We ran rVV10 on LaCl2I [R-3m] and found that its C13 is 13.83 GPa, its C33 is 29.63 GPa, its C44 is 10.82 GPa and its Poisson's ratio from the Hill-averaged bulk and shear moduli is 0.392.
When Ba2Pd2SiGe5 [Amm2] (applied [010]–[100] shear of +3.6%) is calculated with optB88-vdW, the electronic density of states near the Fermi level (within about 0.2 eV) is 0.383 states/eV per atom and the shear stress is 0.832 GPa.
When BaCaS2O8 [R-3] is calculated with MACE-MPA-0 (machine-learned potential), the softest optical mode frequency at q = 0 (negative if unstable) is 65.61 cm⁻¹.
We ran HSE06 on Ta2Co [I4/mcm] (biaxially strained by +1% in the (110) plane) and found that its softest optical mode frequency at q = 0 (negative if unstable) is 73.37 cm⁻¹.
When PdAl [R-3m] is calculated with MACE-MPA-0 (machine-learned potential), the volume is 14.4 Å^3/atom.
When VF2Cl2 [P2/c] is calculated with PBEsol+DMFT, the maximum PM-phase persistent d-shell moment is 1.018 Bohr magnetons and the largest unscreened (instantaneous) d-shell local moment is 1.567 Bohr magnetons.
We ran HSE06 on Zr6CdGa [Pm-3] (remark: doubtful: it includes the strain energy of another functional's geometry) and found that its formation enthalpy is -0.19 eV/atom.
We ran HISS on NiSe [P42/mmc] and found that its volume is 18.6 Å^3/atom. In the lab, NiSe (P63/mmc) shows a volume of 15.55 Å³/atom (diffraction).
We ran vdW-DF-cx on Zr2PdNiZn2In2 [P-4m2] and found that its volume is 17.0 Å^3/atom.
We ran PBEsol on Sr4SnS5 [I4/mmm] and found that its theoretical lowest direct band-gap energy E_dir is 0.626 eV.
When Zn3Al2 [I4/mmm] is calculated with PET-OMAD-S (machine-learned potential), the C44 is 11.45 GPa, the Poisson's ratio from the Hill-averaged bulk and shear moduli is 0.384, the longitudinal sound velocity vl (polycrystalline) is 4.479 km/s, the vt (polycrystal) is 1.944 km/s and the θD^el is 264.9 K.
We ran r2SCAN on MgCoB [P4/nmm] and found that its formation enthalpy is -0.17 eV/atom.
When Sr4Ta2O9 [P63/m] is calculated with HSE06, the theoretical band gap is 5.96 eV. In the lab, Sr4Ta2O9 (cubic) shows a band gap of 4.81 eV (powder).
We ran r2SCAN on RuGa2 [Fddd] (biaxially strained by +1.5% in the (001) plane) and found that its volume is 14.3 Å^3/atom.
When Hf2IrCu [Fm-3m] is calculated with r2SCAN, the electronic density of states near the Fermi level (within about 0.2 eV) is 0.607 states/eV per atom and the mean Fermi velocity ⟨vF⟩ is 4.162 10⁵ m/s.
When RbNiAsF6 [P3] is calculated with PBEsol, the softest optical mode frequency at q = 0 (negative if unstable) is 72.27 cm⁻¹.
We ran PBEsol on Ti2ZnGe3 [Amm2] (biaxially strained by -2% in the (100) plane) and found that its electronic density of states near the Fermi level (within about 0.2 eV) is 0.492 states/eV per atom, its energy relative to the unstrained structure is 8.186 meV/atom and its mean in-plane stress (negative in compression) is -4.502 GPa.
When CsAuMnTe2 [Cmme] is calculated with r²SCAN+rVV10 (remark: not the ground state), the net magnetization is 1.00 μB per atom.
When Na2SnGeCl6 [R3] (-1% uniaxial strain along [1-100]) is calculated with r2SCAN, the volume is 30.2 Å^3/atom.
When Ca2SnTe3 [P-3m1] is calculated with mTASK, the harmonic average of the effective mass of holes over crystal directions is 0.382 m₀.
We ran LDA on InSnCrF6 [P3] and found that its volume is 14.5 Å^3/atom.
When ordered Ta0.75Nb0.25Ga [Cm] is calculated with PBEsol, the longitudinal sound velocity vl (polycrystalline) is 4.926 km/s, the vt (polycrystal) is 2.591 km/s and the θD^el is 342.3 K.
When Si [C2/m] ([100] axis strained uniaxially by +1%) is calculated with r2SCAN, the lattice parameter along the a axis is 13.97 Å, the unit-cell parameter b is 3.841 Å, the cell length c is 6.316 Å, the calculated density is 2.218 g/cm³, the average nearest-neighbour interatomic distance is 2.340 Å and the d_min(Si–first shell) is 2.313 Å. In the lab, unstrained Si (diamond type, Fd-3m) shows a density of 2.33 g/cm³.
We ran B1WC on AgAlSiSe4 [I-4] and found that its theoretical lowest direct band-gap energy E_dir is 3.291 eV.